We ran PET-OMat-S+D3(BJ) (machine-learned potential) on rhombohedral HgZn₂S₃ (R3m) and found that its volume is 21.5 Å³/atom.
We ran r2SCAN on tetragonal MgRh₂AgB (P4/mmm) and found that its volume is 14.2 Å³/atom.
We ran r2SCAN on hexagonal calcium nitride chloride (P6₃/mmc) and found that its volume is 19.1 Å³/atom.
When monoclinic NaIn₂GaI₄ (P2/m) is calculated with MACE-MPA-0 (machine-learned potential), the volume is 39.9 Å³/atom.
When NbMo3Pd8 (C2/m) is calculated with PBEsol, the volume is 14.7 Å³/atom.
When tetragonal AgIn₅S₄Se₄ (P4̄2m) is calculated with BLYP, the volume is 31.1 Å³/atom.
We ran PET-MAD-S 1.6 (machine-learned potential) on tetragonal BaIn₂Ga₂ (I4/mmm) ((110) plane strained biaxially by +2.4%) and found that its volume is 26.7 Å³/atom.
In the lab, unstrained Li2CdSnS4 (Pmn21) shows a volume of 22.48 Å³/atom (296 K, diffraction). We ran r2SCAN on Li2CdSnS4 (I-42m) (-3% biaxial strain in the (001) plane) and found that its volume is 22.2 Å³/atom.
We ran AM05 on MgYScIn (F-43m) and found that its volume is 23.8 Å³/atom.
We ran rVV10 on monoclinic Bi₂Te₅ (C2/m) and found that its volume is 37.7 Å³/atom.
Measurements on Cr3Si (Pm-3n) find a volume of 11.81 Å³/atom (diffraction). We ran r2SCAN+rVV10 on Cr3Si (Pm-3n) and found that its volume is 11.2 Å³/atom.
When unstrained BaSiF6 (R-3m) is measured, the volume is 13.08 Å³/atom (diffraction). When rhombohedral barium hexafluorosilicate (R3̄m) (under uniaxial strain of +2% in the [0001] direction) is calculated with HISS, the volume is 13.3 Å³/atom.
We ran CHGNet 0.3.0 (machine-learned potential) on Pt4AlGa3Ge4 (P-43m) (+2% uniaxial strain along [001]) and found that its volume is 18.1 Å³/atom.
When tetragonal Sc₂GaAlN₄ (P4/mmm) ((001) plane strained biaxially by -2.4%) is calculated with HSE06, the volume is 9.9 Å³/atom.
We ran r2SCAN on trigonal MgLaCo₂P₂ (P3̄m1) and found that its volume is 15.6 Å³/atom.
We ran SevenNet-0 (machine-learned potential) on BaAuO2 (C2/m) and found that its volume is 24.5 Å³/atom.
We ran r2SCAN on orthorhombic Ba₄SeSH₄ (Cmmm) and found that its volume is 23.6 Å³/atom.
When tetragonal SrMnCoP₂ (I4̄m2) is calculated with PET-OMat-S (machine-learned potential), the volume is 16.8 Å³/atom.
We ran MACE-MPA-0 (machine-learned potential) on tetragonal Co₂ZnSi₂ (P4/mbm) and found that its volume is 11.7 Å³/atom.
We ran PBEsol on rhombohedral InAl₆P₆As (R3m) and found that its volume is 21.4 Å³/atom.
We ran LDA on triclinic InSn (P1̄) and found that its volume is 25.4 Å³/atom.
We ran OFR2 on In2Ag2SnSb (P4mm) and found that its volume is 23.5 Å³/atom.
In the lab, unstrained ZnAl2Se4 (I-4) shows a volume of 23.58 Å³/atom (diffraction). When tetragonal zinc aluminum selenide (P4̄2m) (under uniaxial strain of +1.5% in the [110] direction) is calculated with SevenNet-l3i5 (machine-learned potential), the volume is 24.8 Å³/atom.
We ran r2SCAN on orthorhombic Cd₃SSeTe (Imm2) and found that its volume is 29.6 Å³/atom.